Calculated properties

When Rh5CoNb2 (space group I4/mmm) is calculated with PET-OMat-S (machine-learned potential), the transverse speed of sound in a polycrystal is 3.513 km/s and the elastic Debye temperature is 477.0 K.

When orthorhombic CuGeO3 (uniaxial strain ∥ [010]: -1.5%) is calculated with HSE06+D3(BJ) (remark: not the ground state), the largest spin moment on one atom is 0.774 μB, the energy relative to the unstrained cell is 2.834 meV/atom and the uniaxial stress, positive in tension is -5.148 GPa.

When ScBaGeF (space group P4/nmm) (biaxially strained by -1% in the (110) plane) is calculated with r²SCAN, the lowest optical phonon at the zone centre (negative if imaginary) is 53.18 cm⁻¹.

We ran CHGNet 0.3.0+D3(BJ) (machine-learned potential) on SiH3I (space group Pmn21) and found that its volume is 16.6 Å³ per atom. Experiment gives SiH3I (P21/c) a volume of 19.59 Å³/atom (diffraction).

When CuC2N2O2 (space group P-1) is calculated with HSE06+D3(BJ) (remark: not the ground state), the calculated band gap is 2.92 eV.

We ran LDA on BeCsP (space group P63/mmc) (remark: doubtful: it includes the strain energy of another functional's geometry) and found that its energy of formation is -0.40 eV per atom.

When Cs4Au2BiSb (space group Amm2) is calculated with r²SCAN, the calculated smallest direct gap is 1.368 eV.

We ran PBEsol+D3 on GaAlIn4P2As4 (space group Cm) (remark: doubtful: it includes the strain energy of another functional's geometry) and found that its energy of formation is -0.24 eV per atom.

When zinc-blende CdSe (space group F-43m) (uniaxial strain ∥ [110]: +3%) is calculated with bond-order (force field), the energy relative to the unstrained cell is 4.118 meV/atom and the uniaxial stress, positive in tension is 1.621 GPa.

When Pt2SrBaGe6 (space group Amm2) (uniaxial strain ∥ [001]: -1%) is calculated with PBEsol, the density of states within about 0.2 eV of the Fermi level is 0.321 states/eV per atom, the energy relative to the unstrained cell is 0.663 meV/atom and the uniaxial stress, positive in tension is -1.065 GPa.

When Au2MgSrGe2 (space group P-3m1) is calculated with SCAN, the density of states within about 0.2 eV of the Fermi level is 0.317 states/eV per atom.

When CoRhTa2 (space group P4/mmm) is calculated with LDA, the volume is 14.2 Å³ per atom.

We ran PBEsol on Fe4LaSr3C4 (space group I4mm) (in the Ca3LaFe4C4 lattice) (remark: without LO-TO splitting) and found that its top optical phonon is 630 cm⁻¹.

When GaAl3La2Ca2Si4 (space group Cm) is calculated with r²SCAN, the mean distance from Al to its 3 nearest neighbours is 2.421 Å and the mean distance from Ga to its 3 nearest neighbours is 2.421 Å.

We ran SevenNet-0 (machine-learned potential) on AgNa3I3Br (space group Pm-3m) and found that its lowest optical phonon at the zone centre (negative if imaginary) is -43.39 cm⁻¹.

When orthorhombic CrB is calculated with CHGNet 0.3.0 (machine-learned potential) (remark: without LO-TO splitting), the top optical phonon is 535 cm⁻¹.

We ran SevenNet-0 (machine-learned potential) on ZrHfCa2Ge2O10 (space group P-1) and found that its shear modulus (Hill average) is 48.11 GPa, its Young's modulus (Hill average) is 123.4 GPa, its Poisson's ratio (Hill average) is 0.282, its longitudinal speed of sound in a polycrystal is 5.641 km/s, its transverse speed of sound in a polycrystal is 3.106 km/s and its elastic Debye temperature is 431.4 K.

We ran SCAN+rVV10 on PdGeS4 (space group P-1) and found that its volume is 19.1 Å³ per atom.

We ran LDA on ScZrAl4 (space group F-43m) and found that its density of states within about 0.2 eV of the Fermi level is 0.410 states/eV per atom.

We ran SG4 on Zr2CuZn6 (space group P6/mmm) and found that its density of states within about 0.2 eV of the Fermi level is 0.429 states/eV per atom.

When BSi2Sb (space group I-42d) is calculated with HSE06 (remark: doubtful), the calculated band gap is 0.24 eV.

When NaH2N (space group P-421m) (biaxially strained by -0.5% in the (001) plane) is calculated with r²SCAN+D3(BJ), the volume is 9.2 Å³ per atom. As measured, unstrained NaH2N (Fddd) has a volume of 11.79 Å³/atom (diffraction).

We ran HSE06 on Ta2YLaO8 (space group C2) and found that its density is 7.649 g/cm³, its mean distance to the nearest neighbour is 1.969 Å, its lattice constant a is 7.092 Å, its lattice constant b is 11.21 Å, its lattice constant c is 5.098 Å and its β of the conventional cell is 129.7 °.

We ran PBEsol on anatase (TiO2) (biaxially strained by +1.6% in the (001) plane) and found that its volume is 11.4 Å³ per atom. Experiment gives unstrained TiO2 (I41/amd) a volume of 11.36 Å³/atom (diffraction).